Simulation summary

In₂SnTe in I4̄2d | r2SCANh | V/N 36.2 Å³/atom
Ta₁₃Sn₂C₁₂ in R3̄m | r2SCAN | V/N 12.6 Å³/atom
SrCaSi in Pnma | PBEsol | V/N 29.2 Å³/atom; vs experimental value: volume = 30.63 Å³/atom (diffraction)
Lu₂Re₃Al in P6₃/mmc | r2SCAN | V/N 17.9 Å³/atom
TlInO₂ in R3̄m | r2SCAN | V/N 15.5 Å³/atom
KLiY₂Ge₂S₆ in P2₁/m | PBEsol | V/N 23.0 Å³/atom
SrZnAsF in R3̄m | r2SCAN+rVV10 | V/N 19.8 Å³/atom
Li₂TlCa₄InO₈ in Cmmm | r2SCAN+rVV10 | V/N 12.6 Å³/atom
LaZn₃AlTi₃O₁₂ in R3̄ | r2SCAN | V/N 10.3 Å³/atom
AlRhO₃ in R3c | HSE06 | V/N 9.5 Å³/atom
CsRbS in F4̄3m | vdW-DF-cx | V/N 40.9 Å³/atom
Ba₂La₃Ru₃ in P6₃/mcm | r2SCAN+rVV10 | V/N 28.8 Å³/atom